Calculated properties

quaternary Heusler MnCoRhSn in F-43m | r²SCAN | net magnetic moment μ 1.29 μB per atom [observed: saturation moment per atom 1.208 μB (5 K, SQUID magnetometry)]
Lu2Mn2O7 in Fd-3m | r²SCAN | net magnetic moment μ 0.55 μB per atom [observed: saturation moment per atom 0.4727 μB (powder, 5 K, magnetization versus field)]
TiMoN2 in P4/mmm, no. 123 | r²SCAN | net magnetic moment μ 0.00 μB per atom
Ga4Al2O9 in P-3c1, no. 165 | r²SCAN | net magnetic moment μ 0.00 μB per atom
SrPaCl6 in R-3 | r2SCAN+rVV10 (remark: the magnetic order is undecided) | net magnetic moment μ 0.12 μB per atom
KAg4F5 in I4/m, no. 87 | r2SCAN+rVV10 | net magnetic moment μ 0.00 μB per atom
NaLiZnTe2 in I-4m2, no. 119 | r2SCAN+rVV10 | net magnetic moment μ 0.00 μB per atom
BaCa2N2 in P-3m1, no. 164 | r2SCAN+rVV10 | net magnetic moment μ 0.00 μB per atom
Ni2V4O9 in Cc, no. 9 | r2SCAN+U (remark: the magnetic order is undecided) | net magnetic moment μ 0.13 μB per atom
Ti5S2 in C2/c, no. 15 | r²SCAN | net magnetic moment μ 0.00 μB per atom
NiAs-type iron monoantimonide | r²SCAN | net magnetic moment μ 0.00 μB per atom
Nb3Ga2C in P4132 | r²SCAN | net magnetic moment μ 0.00 μB per atom